{"compound": "AlIn2As3", "space_group": "Imm2", "method": "revPBE", "V/N [Å³ per atom]": 28.2}
{"compound": "SbTiO3", "space_group": "Pm-3m", "system": "under 4 GPa", "method": "SevenNet-l3i5 (machine-learned potential)", "V/N [Å³ per atom]": 12.0}
{"compound": "Al2InP3", "space_group": "Pmm2", "system": "biaxially strained by -3.6% in the (010) plane", "method": "MACE-MPA-0 (machine-learned potential)", "V/N [Å³ per atom]": 21.6}
{"compound": "zinc-blende aluminum arsenide", "system": "under 4 GPa", "method": "DFT-PBE", "V/N [Å³ per atom]": 22.3, "experiment": "AlAs (F-43m) at ambient pressure: volume = 22.67 Å³/atom (diffraction)"}
{"compound": "Ag7Nb", "space_group": "Im-3m", "method": "PET-MAD-S 1.6 (machine-learned potential)", "V/N [Å³ per atom]": 17.6}
{"compound": "potassium hexachlorotantalate(IV) (K2TaCl6)", "space_group": "Fm-3m", "system": "+1% axial strain in the [110] direction", "method": "PET-MAD-S 1.6 (machine-learned potential)", "V/N [Å³ per atom]": 27.1, "experiment": "unstrained K2TaCl6 (Fm-3m): volume = 27.72 Å³/atom (293 K, diffraction)"}
{"compound": "AlSc3Y2N6", "space_group": "P3m1", "method": "DFT (LDA)", "V/N [Å³ per atom]": 11.5}
{"compound": "GaSb", "space_group": "P4/mmm", "method": "PET-OMAD-S (machine-learned potential)", "V/N [Å³ per atom]": 22.9}